Computed values

MACE-MPA-0+D3(BJ) (machine-learned potential) run on HgMg4Se2Te3 (space group R3m), uniaxial [11-20] strain of -0.8% finished: E_strain = 0.238 meV per atom, uniaxial stress σ (positive in tension) = -0.311 GPa
GGA-PBEsol run on Co5RuAl6 (space group Cmmm) finished: lowest zone-center optical phonon frequency (negative if imaginary) = 155.6 cm-1
HSE06+D3(BJ) run on InSbS3 (space group P3m1) finished: calculated E_g^dir = 1.353 eV, m_h* (harmonic average over directions) = 0.750 m_e
SevenNet-l3i5 (machine-learned potential) run on Ag3BiO6 (space group Cmmm) finished: ΔH_f = -0.3 eV per atom
PET-OMat-S (machine-learned potential) run on Fe5Pb (space group P4/mmm) finished: atomic volume = 14 A^3/atom
r2SCAN+SOC run on 1T-palladium ditelluride finished: atomic volume = 25 A^3/atom [experiment: volume 23.90 Å³/atom (113 K, diffraction)]
SG4 run on Ag4CuAl3 (space group P2/m) finished: atomic volume = 15 A^3/atom
PBEsol+SOC run on Ti2PtAl3 (space group P63/mmc), +2% biaxial strain in the (0001) plane finished: mean density of states in a window of roughly ±0.4 eV centred on E_F = 0.945 states/eV per atom, largest on-site spin moment = 0.296 μB, largest orbital moment magnitude on any atom = 0.007 μB
rSCAN run on PbGe2Br6 (space group C2/m) (remark: doubtful: it includes the strain energy of another functional's geometry) finished: ΔH_f = -0.8 eV per atom
r²SCAN run on cubic rubidium cadmium fluoride (space group Pm-3m) finished: calculated band gap = 3.9 eV
MS-PBEl run on manganese disulfide (space group Fd-3m) finished: mean density of states in a window of roughly ±0.4 eV centred on E_F = 0.123 states/eV per atom, degree of spin polarisation around E_F = 10.72 %, largest on-site spin moment = 3.053 μB [experiment: MnS2 (Pa-3): ordered moment 5 μB (for Mn, 4.2 K)]
r²SCAN run on Cs2Zn2AsP (space group P-6m2) finished: calculated band gap = 0.6 eV
TM run on Au3Ni4 (space group C2/m), FM state finished: mean density of states in a window of roughly ±0.4 eV centred on E_F = 1.175 states/eV per atom, degree of spin polarisation around E_F = -59.16 %, largest on-site spin moment = 0.582 μB
HSE run on La2AgSi (space group Fm-3m) finished: lowest zone-center optical phonon frequency (negative if imaginary) = 75.84 cm-1
r²SCAN run on NiZn2Al (space group P6_3/mmc) finished: lattice constant a = 4.059 angstrom, c lattice constant = 7.623 angstrom, density = 6.609 g/cm3, average nearest-neighbor distance = 2.414 angstrom
r²SCAN run on MgAuSb (space group F-43m), -1% (001) biaxial strain finished: lowest zone-center optical phonon frequency (negative if imaginary) = 121.5 cm-1
GGA-PBEsol run on KMn2S2 (space group I4/mmm) (remark: doubtful) finished: net magnetic moment μ = 0.3 μB per atom
PET-MAD-S 1.6 (machine-learned potential) run on tin dioxide (space group I4/m) finished: atomic volume = 15 A^3/atom [experiment: SnO2 (P42/mnm): volume 11.92 Å³/atom (diffraction)]
rev-vdW-DF2 run on W2Mo2Se3Te5 (space group P3m1), -1.5% biaxial strain in the (0001) plane finished: calculated E_g^dir = 0.949 eV
HSE run on Cu3Al (space group P63/mmc) finished: mean density of states in a window of roughly ±0.2 eV centred on E_F = 0.236 states/eV per atom
rSCAN run on cubic perovskite lanthanum gallate (remark: doubtful) finished: m_h* (harmonic average over directions) = 0.944 m_e
PET-OMAD-S+D3(BJ) (machine-learned potential) run on C2H4N2O2 (space group P2_1/c), at 3 GPa finished: atomic volume = 7 A^3/atom [experiment: C2H4N2O2 (P21/c) at ambient pressure: volume 9.30 Å³/atom (diffraction)]
Stillinger-Weber (force field) run on Cd5Zn2Se2Te5 (space group R3m), uniaxial [0001] strain of +1.6% finished: E_strain = 1.634 meV per atom, uniaxial stress σ (positive in tension) = 1.081 GPa
GGA-PBEsol run on Cu2GaFeO4 (space group P-6m2) (remark: doubtful) finished: atomic volume = 10 A^3/atom